Computed values

Crystal & Space group & Case & Functional & Ionization potential [eV] & observed \\
\hline
rhombohedral HgZnSeTe & #160 & (11-20) surface, 6.5 Å thick & PBE+D3 & 5.27 & - \\
Pb4CdTe5 & I4/m & (110) surface, 14.2 Å film & PBEsol & 4.49 & - \\
Sc4InN5 & I4/m & (100) surface, 3.6 Å film & PBE & 3.89 & - \\
orthorhombic Ta$_2$O$_5$ & #65 & (010) surface, 6.5 Å thick & PBEsol & 5.65 & - \\
fluorite-type PbF$_2$ & - & (111) surface, 3.5 Å thick & HSE06 & 7.92 & - \\
MgGeO2 & Pnma & (001) surface, 10.1 Å film & PBE0@PBE & 6.31 & - \\
trigonal H$_2$NiO$_2$ & #164 & sheet, 2 ML & rev-vdW-DF2 & 2.59 & - \\
MoSe$_2$ & - & sheet & PBEsol & 5.36 & - \\
WS$_2$ & - & sheet & HSEsol & 6.13 & - \\
trigonal ordered AlAs$_{0.5}$Sb$_{0.5}$ & #156 & (11-20) surface, 10.4 Å thick & PBEsol & 5.05 & - \\
BeCl2 & P-3m1 & sheet, 2 layers & LDA & 7.77 & - \\
ZrS2 & P21/c & (001) surface, 6.2 Å film & PBEsol & 6.42 & ZrS2 (P-3m1): ionisation energy = 6.9 eV (single crystal, (001) face, photoemission threshold) \\
stishovite (SiO2) & P42/mnm & (100) surface, 8.5 Å film & PBE & 8.61 & SiO2 (amorphous): ionisation energy = 9.4 eV \\
rhombohedral ordered Li$_2$S$_{0.5}$Se$_{0.5}$ & #166 & (11-20) surface, 6.2 Å thick & HSE06 & 5.91 & - \\
hexagonal GaN & - & (10-10) surface, 5.5 Å thick & LDA & 6.10 & GaN (P63mc): ionisation energy = 7.5 eV (p-type; sum of electron affinity and band gap) \\
zinc-blende CdSe & #216 & (110) surface, 6.5 Å thick & PBEsol & 5.61 & CdSe (phase not stated): ionisation energy = 6.62 eV (single crystal, (110) face, 1x1 surface) \\